Q: What does r²SCAN give for monoclinic La2BeO4 [P21/c, #14]?
A: The shear modulus is 59 GPa and the Young's modulus is 153 GPa.

Task: estimate the r²SCAN result for cubic LuHf7Os8 [Pm-3m, #221].
Answer: shear modulus 124 GPa and Young's modulus 316 GPa

Task: estimate the r²SCAN result for rhombohedral Pd3Tl2S2 [R-3m, #166].
Answer: shear modulus 16 GPa and Young's modulus 45 GPa

Task: estimate the r²SCAN result for trigonal Ba3Ga2Ge4 [P31m, #157].
Answer: shear modulus 35 GPa and Young's modulus 84 GPa

Q: What does r²SCAN+U give for triclinic CuMnF6 [P-1, #2]?
A: The shear modulus is 26 GPa and the Young's modulus is 65 GPa.

Q: What does r²SCAN+rVV10 give for trigonal NaSrCu2Sb2 [P-3m1, #164]?
A: The shear modulus is 25 GPa and the Young's modulus is 64 GPa.

Q: What does r²SCAN give for tetragonal Sc2CuGa8 [P4/mmm, #123]?
A: The shear modulus is 37 GPa and the Young's modulus is 97 GPa.

Q: What does r²SCAN give for cubic InGa3As4 [P-43m, #215]?
A: The shear modulus is 41 GPa and the Young's modulus is 102 GPa.

Q: What does r²SCAN give for rhombohedral TiNbCN [R3m, #160]?
A: The shear modulus is 190 GPa and the Young's modulus is 468 GPa.
As measured, TiNbCN (alloy, Fm-3m) has a Young's modulus of 460 GPa (sound velocity).

Q: What does r²SCAN give for cubic ZrB12 [Fm-3m, #225]?
A: The shear modulus is 216 GPa and the Young's modulus is 499 GPa.

Q: What does r²SCAN give for monoclinic Lu9Fe5C9 [P21/m, #11]?
A: The shear modulus is 79 GPa and the Young's modulus is 195 GPa.

Q: What does r²SCAN give for trigonal YAl2C2 [P-3m1, #164]?
A: The shear modulus is 129 GPa and the Young's modulus is 305 GPa.

Q: What does r²SCAN give for cubic Ta3Nb [Pm-3n, #223]?
A: The shear modulus is 46 GPa and the Young's modulus is 127 GPa.

Task: estimate the r²SCAN result for cubic TaB12 [Fm-3m, #225].
Answer: shear modulus 201 GPa and Young's modulus 475 GPa

Task: estimate the r²SCAN+U result for triclinic VWO4 [P-1, #2].
Answer: shear modulus 94 GPa and Young's modulus 246 GPa

Q: What does r²SCAN give for tetragonal SrCuAl3 [I4mm, #107]?
A: The shear modulus is 46 GPa and the Young's modulus is 112 GPa.

Q: What does r²SCAN+rVV10 give for hexagonal LiInSi [P63mc, #186]?
A: The shear modulus is 39 GPa and the Young's modulus is 95 GPa.

Task: estimate the r²SCAN result for orthorhombic AgZn3 [Pmmn, #59].
Answer: shear modulus 44 GPa and Young's modulus 116 GPa

Q: What does r²SCAN give for hexagonal YZr2B6 [P6/mmm, #191]?
A: The shear modulus is 216 GPa and the Young's modulus is 485 GPa.

Q: What does r²SCAN+rVV10 give for Ti2O3(TeO3) [P21/c]?
A: The shear modulus is 38 GPa and the Young's modulus is 94 GPa.

Q: What does r²SCAN give for tetragonal TaMo3 [P4/mmm, #123]?
A: The shear modulus is 113 GPa and the Young's modulus is 297 GPa.

Task: estimate the r²SCAN result for Sc2ZnB6 [R-3m].
Answer: shear modulus 133 GPa and Young's modulus 322 GPa

Q: What does r²SCAN give for trigonal Fe2Co [P-3m1, #164]?
A: The shear modulus is 113 GPa and the Young's modulus is 286 GPa.

Task: estimate the r²SCAN result for CoNiBe2 [P4/mmm].
Answer: shear modulus 136 GPa and Young's modulus 335 GPa